When SnGeS3 (P21/c) is measured, b = 10.22, c = 6.873 Å (on the paper's own axes).
Q: What does HSE06 give for monoclinic SnGeS3 [#14]?
A: The lattice constant a is 7.855 Å, the lattice constant b is 10.740 Å, the lattice constant c is 6.847 Å and the cell angle β is 105.64 degrees.

Task: estimate the r2SCAN+rVV10 result for Rb2CuCl4 [Cmce].
Answer: net moment 0.14 μB per atom

Task: estimate the HSE06, corrected for spin-orbit coupling result for hexagonal Bi3TeO9B [#173].
Answer: energy of formation -1.30 eV per atom

As measured, MnF2 (P42/mnm) has a Debye temperature of 367 K (rutile, from elastic constants).
Q: What does r2SCANh give for rutile MnF2 [P42/mnm]?
A: The Debye temperature is 396 K.

Task: estimate the GGA-PBE result for theta-Al13Fe4 [#12].
Answer: volume 14.4 Å³ per atom

Experiment gives EuF2 (Fm-3m) a refractive index of 1.555 (fluorite).
Q: What does HSEsol give for fluorite europous fluoride (remark: of the electrons alone, at long wavelengths)?
A: The refractive index is 1.58 and the birefringence is 0.000.

Q: What does PBE+D3 give for bcc elemental chromium (remark: in its own antiferromagnetic order)?
A: The net moment is 0.00 μB per atom.

When ScNi2 (Fd-3m) is measured, the formation enthalpy is -129 kJ/mol (give or take 0.024, by direct synthesis calorimetry).
Q: What does MACE-MPA-0 (a learned potential that was trained on PBE), at its own relaxed structure and not DFT's give for ScNi2 [Fd-3m]?
A: The energy of formation is -0.52 eV per atom.

Experimentally, AgY (Pm-3m) has a volume of 23.70 Å³/atom (diffraction).
Q: What does vdW-DF2 give for CsCl-type AgY?
A: The volume is 25.8 Å³ per atom.

Experimentally, BiAgP2S6 (P-1) has a = 6.383, b = 7.144, c = 9.537 Å (single crystal, 298 K, single-crystal X-ray diffraction, on the paper's own axes).
Q: What does BEEF-vdW give for triclinic BiAgP2S6 [#2] (remark: it relaxed far from the starting structure)?
A: The lattice constant a is 6.575 Å, the lattice constant b is 7.581 Å, the lattice constant c is 9.986 Å, the cell angle α is 95.08 degrees, the cell angle β is 90.12 degrees and the cell angle γ is 96.27 degrees.

In the lab, Ba2B6O13H4 (P21) shows a volume of 9.86 Å³/atom (296 K, diffraction).
Q: What does rVV10 give for monoclinic Ba2B6O13H4 [#4]?
A: The volume is 10.1 Å³ per atom.

Task: estimate the HSEsol result for B2 HfCo [Pm-3m].
Answer: spin moment of Hf 0.29 μB and spin moment of Co 1.68 μB

Experiment gives Tl2Ba2CaCu2O8 (I4/mmm) a volume of 14.52 Å³/atom (diffraction).
Q: What does BLYP give for tetragonal TBCCO-2212 [#139]?
A: The volume is 15.9 Å³ per atom.

In experiments on InI (Cmcm), a = 4.763, b = 12.781, c = 4.909 Å (diffraction, on the paper's own axes).
Q: What does r²SCAN give for InI [Cmcm]?
A: The lattice constant a is 4.881 Å, the lattice constant b is 12.883 Å and the lattice constant c is 4.813 Å.

In the lab, CoGa2O4 (Fd-3m) shows an optical gap of 3.55 eV (single crystal, melt-grown bulk, ellipsometry).
Q: What does G0W0@r2SCAN give for inverse spinel cobalt gallate [#74] (at the r2SCAN+U geometry)?
A: The calculated band gap is 2.20 eV.

Task: estimate the AM05 result for hexagonal SnMn3 [#194].
Answer: energy of formation 0.10 eV per atom

Task: estimate the optB86b-vdW result for tetragonal Mn15Si26 [#122].
Answer: spin moment of Mn 0.00 μB

In the lab, FeGa3 (P42/mnm) shows a = 6.263, c = 6.556 Å (tP16).
Q: What does GGA-PBE give for tetragonal iron trigallide [#136]?
A: The lattice constant a is 6.265 Å and the lattice constant c is 6.573 Å.

Experiment gives AlSb (F-43m) a band gap of 1.6 eV.
Task: estimate the QSGW result for aluminium antimonide (after r2SCAN+rVV10 structural relaxation).
Answer: calculated band gap 2.22 eV

In the lab, GdAlO3 (Pnma) shows an optical gap of 7.08 eV (host exciton energy).
Task: estimate the r2SCAN0 result for gadolinium orthoaluminate perovskite.
Answer: calculated least direct gap 7.94 eV

When ScB2 (P6/mmm) is measured, the bulk modulus is 196 GPa (powder, high-pressure X-ray diffraction).
Task: estimate the vdW-DF2 result for AlB2-type scandium diboride [#191].
Answer: bulk modulus 179 GPa

Experiment gives LuPO4 (I41/amd) a bulk modulus of 184 GPa (powder, high-pressure X-ray diffraction).
Q: What does r2SCAN+D4 give for xenotime-type lutetium(III) phosphate?
A: The bulk modulus is 166 GPa.

In experiments on Ag8GeS6 (Pna21), the band gap is 1.39 eV (single crystal, photocurrent quantum yield spectra).
Q: What does SCAN give for Ag8GeS6 [Pna21] (remark: it relaxed far from the starting structure)?
A: The calculated least direct gap is 0.92 eV.

When Sn3HgCs2S8 (P212121) is measured, the band gap is 2.72 eV (orthorhombic).
Q: What does HISS give for orthorhombic Sn3HgCs2S8 [#19] (after r2SCAN+rVV10 structural relaxation)?
A: The calculated least direct gap is 3.04 eV.